tetragonal BaTe3 (space group P-421m), (100)-oriented surface, slab thickness = 7.9 Å; hybrid DFT (HSE06); calculated smallest direct gap: 1.732 eV
PbZnO2 (space group P21/m), (010) surface, 12.9 Å film; HSE06+D3(BJ) (remark: doubtful: the cells may differ in a second way, such as a distortion that only some of them made, so their differences needn't come from the stated change); calculated smallest direct gap: 3.140 eV
orthorhombic ordered Ge0.5Si0.5O2 (space group Cmmm), (010)-oriented surface, slab thickness = 12.3 Å; DFT-PBEsol; calculated smallest direct gap: 2.342 eV
Sc2AlN3 (space group Cmcm), (001) surface, 8.7 Å film; hybrid DFT (HSE06); calculated smallest direct gap: 1.804 eV
Mg5ZnO6 (space group C2/m), (100) surface, 19.0 Å film; PBE0@PBE; calculated smallest direct gap: 5.842 eV
monoclinic Ge2Se3Sn (space group Cm), (010)-oriented surface, slab thickness = 8.0 Å; GLLB-SC; calculated smallest direct gap: 1.526 eV
rhombohedral CaLi4MgSi2 (space group R3m), (11-20)-oriented surface, slab thickness = 11.2 Å; DFT-PBEsol; calculated smallest direct gap: 0.215 eV
wurtzite AlAs (space group P63mc), (10-10)-oriented surface, slab thickness = 3.5 Å; PBE+D3(BJ)+SOC; calculated smallest direct gap: 2.529 eV [experimental value: bulk AlAs (zincblende, F-43m): smallest direct gap 2.95 eV (300 K)]
rhombohedral ordered Mg0.5Zn0.5O (space group R-3m), (11-20)-oriented surface, slab thickness = 6.1 Å; DFT-PBE; calculated smallest direct gap: 1.012 eV [experimental value: Mg0.5Zn0.5O (alloy, P63mc): band gap 4.5 eV (film)]
triclinic ordered Sb2Se1.5Te1.5 (space group P-1), (110)-oriented surface, slab thickness = 7.0 Å; hybrid DFT (HSE06); calculated smallest direct gap: 1.244 eV
NaLiS2 (space group C2/m), (010) surface, 6.9 Å film; DFT-PBE; calculated smallest direct gap: 1.187 eV
rock salt ClRb (space group Fm-3m), (001)-oriented surface, slab thickness = 9.8 Å; HSE06@PBE; calculated smallest direct gap: 6.050 eV [experimental value: bulk ClRb (NaCl structure, Fm-3m): band gap 8.35 eV]
orthorhombic Cu2O3Sr (space group Pmmn), (100)-oriented surface, slab thickness = 8.0 Å; DFT-PBE (remark: doubtful: the gap is so narrow that the bands may be crossed or inverted); calculated smallest direct gap: 0.051 eV
rhombohedral PS3Sn (space group R-3); DFT-PBEsol; calculated smallest direct gap: 1.628 eV
trigonal CaI8Pb3 (space group P-3m1); HSE06@PBE; calculated smallest direct gap: 3.405 eV
orthorhombic ordered Sn0.5Si0.5O2 (space group Pmn21), (100)-oriented surface, slab thickness = 7.4 Å; HSE06@PBE; calculated smallest direct gap: 2.239 eV
rhombohedral BiSbSnTe4 (space group R3m), 2D sheet, thickness of 2 layers; HSE06@PBE; calculated smallest direct gap: 0.703 eV
trigonal Ge2Sn (space group P3m1), (11-20)-oriented surface, 8.5 Å film with H-terminated surfaces; DFT-PBEsol; calculated smallest direct gap: 0.837 eV
monoclinic ordered MgSe0.75Te0.25 (space group Cm), (010)-oriented surface, slab thickness = 4.3 Å; HSE06+D3(BJ); calculated smallest direct gap: 3.884 eV
trigonal ordered HgS0.5Se0.5 (space group P3m1), (11-20)-oriented surface, slab thickness = 8.7 Å; PBE+D4; calculated smallest direct gap: 0.911 eV
orthorhombic ordered Cd0.5Zn0.5O (space group Pmc21), (010)-oriented surface, slab thickness = 6.1 Å; DFT (LDA); calculated smallest direct gap: 1.305 eV
trigonal ordered AlAs0.5Sb0.5 (space group P3m1), (11-20)-oriented surface, slab thickness = 6.3 Å; HSE06@PBE; calculated smallest direct gap: 1.465 eV
tetragonal HgK2O2 (space group I4/mmm); GLLB-SC; calculated smallest direct gap: 4.720 eV
stishovite (O2Si), (100)-oriented surface, slab thickness = 6.4 Å; GLLB-SC; calculated smallest direct gap: 8.247 eV [experimental value: bulk O2Si (P42/mnm): optical gap 8.75 eV (single crystal, 290 K, optical absorption threshold)]
hexagonal ordered In0.5Ga0.5S (space group P63mc), 2D sheet, thickness of 2 layers; HSE06+D3(BJ); calculated smallest direct gap: 2.425 eV
rhombohedral Br2GeLa2 (space group R-3m), 2D sheet, 1 ML; PBE0@PBE; calculated smallest direct gap: 1.510 eV
TiO2(B) (space group C2/m), (110) surface, 10.7 Å film; hybrid DFT (HSE06); calculated smallest direct gap: 4.396 eV [experimental value: bulk TiO2 (anatase, I41/amd): smallest direct gap 3.5 eV]
monoclinic InO3Sc (space group C2/m), (100)-oriented surface, slab thickness = 11.5 Å; DFT-PBE; calculated smallest direct gap: 2.561 eV
tetragonal PtS (space group P42/mmc); DFT-PBEsol; calculated smallest direct gap: 0.428 eV [experimental value: band gap 0.64 eV (tetragonal, B17, polycrystal, thermal gap, p-type)]
rhombohedral AlGaO3 (space group R-3), (11-20)-oriented surface, slab thickness = 7.4 Å; PBE+D3(BJ); calculated smallest direct gap: 2.168 eV [experimental value: AlGaO3 (alloy, R-3c): band gap 6.45 eV (film, XPS energy-loss onset)]
high-pressure rhombohedral ClKO3, (11-20)-oriented surface, slab thickness = 11.4 Å; HSE06@PBE; calculated smallest direct gap: 6.974 eV [experimental value: bulk ClKO3 (P21/m): band gap 8.0 eV (reflection and photoemission yield spectra)]
monoclinic As2Te3 (space group C2/m), 2D sheet, thickness of 3 layers; PBE+D3(BJ); calculated smallest direct gap: 0.535 eV [experimental value: bulk As2Te3 (C2/m): band gap 1.0 eV (298 K)]